DFT results

Task: estimate the DFT-HSE06 result for the (010) surface of BaSr5O6 (C2/m) (5.5 Å film).
Answer: calculated minimum direct band gap 1.873 eV

Task: estimate the r2SCAN+D3(BJ) result for a two-dimensional crystal of Sb2S3 (P-1) (number of layers: 2).
Answer: calculated minimum direct band gap 2.549 eV
When bulk Sb2S3 (Pnma) is measured, the smallest direct gap is 1.72 eV (single crystal, direct, optical absorption).

Task: estimate the DFT (LDA) result for the (100) face of CaK2Br4 (C2/m) (film thickness 18.3 Å).
Answer: calculated minimum direct band gap 4.099 eV

Q: What does HSE06+D3 give for MoWS2Se2 (C2/m)?
A: The calculated minimum direct band gap is 2.029 eV.
Experiment gives MoWS2Se2 (alloy, P63/mmc) an optical gap of 1.74 eV (nanostructure, UV-Vis absorbance).

Task: estimate the HSE12 result for the (100) surface of Al2S3 (C2/m) (14.9 Å film).
Answer: calculated minimum direct band gap 3.122 eV
As measured, bulk Al2S3 (α, P61) has a band gap of 4.1 eV (300 K).

Task: estimate the SOGGA result for a (110) film of RbK4F5 (about 11 Å thick ({321} on the underlying cubic axes), with Cs for the outermost K).
Answer: calculated minimum direct band gap 4.223 eV

Task: estimate the HISS result for the (11-20) surface of V2Ru3Ge2 (R3m) (8.3 Å film) (remark: doubtful).
Answer: calculated minimum direct band gap 0.322 eV

Task: estimate the DFT-PBEsol result for Ge3Si (P21/m) (remark: doubtful: the gap is so narrow that the bands may be crossed or inverted).
Answer: calculated minimum direct band gap 0.112 eV

Q: What does rVV10 give for o-SiP2 (Pnma)?
A: The calculated minimum direct band gap is 1.285 eV.
Experimentally, it has a smallest direct gap of 2.26 eV (orthorhombic layered, polarisation-resolved reflectance contrast).

Q: What does optB88-vdW give for Hf4ZrS4Se6 (Cm)?
A: The calculated minimum direct band gap is 0.739 eV.

Task: estimate the DFT-r2SCAN result for the (010) face of Al2CaO4 (P21/m) (film thickness 3.8 Å).
Answer: calculated minimum direct band gap 4.471 eV

Task: estimate the DFT-r2SCAN result for the (11-20) face of HgGeS (P3m1) (film thickness 7.1 Å).
Answer: calculated minimum direct band gap 1.470 eV

Q: What does DFT-HSE06 give for the (100) face of Al4InN5 (I-4) (film thickness 14.2 Å)?
A: The calculated minimum direct band gap is 2.151 eV.
Experiment gives Al0.8In0.2N (alloy, P63mc) a band gap of 4.44 eV (film, in the basal plane, 300 K, spectroscopic ellipsometry).

Task: estimate the DFT-r2SCAN result for ScYLa2O6 (P21/c).
Answer: calculated minimum direct band gap 4.810 eV

Q: What does HLE16 give for the (001) surface of RbNaMgO2 (C2/c) (4.6 Å film)?
A: The calculated minimum direct band gap is 2.374 eV.

Task: estimate the sX-LDA result for BaSrBiAt (R3m).
Answer: calculated minimum direct band gap 1.037 eV and directional harmonic mean hole mass ⟨1/mh*⟩⁻¹ 0.391 m0

Q: What does DFT-HSE06 give for the (10-10) face of CuBaO2 (P3121) (film thickness 6.5 Å)?
A: The calculated minimum direct band gap is 1.429 eV.

Task: estimate the HSE12s result for a two-dimensional crystal of As2O3 (C2) (number of layers: 1).
Answer: calculated minimum direct band gap 5.646 eV
Experiment gives bulk As2O3 (monoclinic, P21/c) a band gap of 4.0 eV.

Q: What does DFT-HSE06 give for In2SiS3 (P-1)?
A: The calculated minimum direct band gap is 2.370 eV and the directional harmonic mean hole mass ⟨1/mh*⟩⁻¹ is 0.531 m0.

Task: estimate the DFT-HSE06 result for Zn4CdSe3Te2 (Imm2).
Answer: calculated minimum direct band gap 1.826 eV

Task: estimate the SCAN+rVV10 result for HfS2Br2 (C2/m).
Answer: calculated minimum direct band gap 1.909 eV

Task: estimate the r2SCAN+D3(BJ) result for the (100) face of Al2Ga2InP5 (I-4m2) (film thickness 7.8 Å).
Answer: calculated minimum direct band gap 1.844 eV

Q: What does WC give for the (110) face of BiAgSF2 (Cmcm) (film thickness 11.0 Å) (remark: doubtful: the cells may differ in a second way, such as a distortion that only some of them made, so their differences needn't come from the stated change)?
A: The calculated minimum direct band gap is 2.639 eV.

Task: estimate the TASK result for the (100) surface of BaSr3Sb2O (I4mm) (12.4 Å film).
Answer: calculated minimum direct band gap 0.176 eV